DFT results

Formula	Symmetry	Method	Mean atomic volume [Å^3/atom]	experiment
KBiF6	Ia-3	r²SCAN+rVV10	16	volume = 17.27 Å³/atom (diffraction)
LiMg2TcN4	Pmn21, no. 31	r2SCAN	12	-
RaMgCl4	I41/a, no. 88	r²SCAN+rVV10	30	-
Lu2RuCF2	Immm	r²SCAN+rVV10	14	-
CaZn2AsP	P3m1, no. 156	r2SCAN	20	-
AgMgScBr6	P312, no. 149	optB86b-vdW	28	-
Ga3Si5P2	Pmm2	PBEsol	20	-
CsScH3	P63/mmc	r²SCAN+rVV10	21	-
LiWO3	Pm-3m, no. 221	r2SCAN	12	-
Sb2TeSe2	P-3m1, no. 164	r²SCAN+rVV10	29	Sb2TeSe2 (R3m): volume = 28.79 Å³/atom (diffraction)
In2Te	P4/nmm, no. 129	PBEsol	29	-
Zr2P3Se	P4mm, no. 99	r²SCAN+rVV10	18	-